InTe (indium(II) telluride) (P6_3/mmc); PBE+D3(BJ); incompressibility: 23 GPa; vs measured: InTe (I4/mcm): bulk modulus = 28.7 GPa (high-pressure diffraction)
SnGe4SeTe4 (Cm), -3% biaxial strain in the (100) plane, other dimensions held; DFT-LDA (remark: doubtful: the gap is so narrow that the bands may be inverted); harmonic mean of the directional hole effective masses: 0.095 m0
Mn3OF5 (P-1), +4.5% biaxial strain in the (001) plane; CHGNet 0.3.0 (machine-learned potential) (remark: not the ground state); strain energy: 11.69 meV/atom; mean in-plane stress σ∥ (positive = tensile): 2.799 GPa
Cu2OSe (C2); PET-OMat-S (machine-learned potential); Voigt–Reuss–Hill shear modulus: 14.21 GPa; modulus of elasticity (Hill average): 40.48 GPa; VRH Poisson's ratio: 0.424; isotropic aggregate VP: 4.232 km s⁻¹; vt (polycrystal): 1.538 km s⁻¹; θD from elastic constants: 209.3 K
KGaSiO4 (P6_3); WC; harmonic mean of the directional hole effective masses: 2.485 m0
ZrSn3S8, freestanding sheet, strained -1.2% along both in-plane axes; DFT (PBEsol); conduction-band effective mass: 0.33 m0
K2HgO2 (I4/mmm); DFT (PBE); calculated minimum direct energy gap: 2.350 eV
ScBAs2 (Cm), +3% biaxial strain in the (001) plane, other dimensions held; DFT (PBE); average nearest-neighbour interatomic distance: 2.265 Å; shortest Sc–X distance (X in the first shell): 2.598 Å; maximum first-shell bond length around scandium: 3.550 Å
spinel cadmium gallium oxide (Fd-3m); r2SCAN meta-GGA (remark: without LO-TO splitting); ω_max(Γ): 721 cm⁻¹
wurtzite aluminium antimonide, (10-10) in-plane biaxial strain of -2.25%; DFT (PBEsol) (remark: doubtful); static relative permittivity: 12.8; vs measured: unstrained AlSb (zincblende, F-43m): static permittivity = 11.21 (300 K)
Ga2AsSb (R3m), with the lattice vectors of Al2AsSb; DFT-LDA (remark: doubtful); N(E) within ~0.2 eV of EF: 0.028 states/eV per atom
Pb2ZrNbO6 (I4mm); LAK; formation energy: -2.54 eV per atom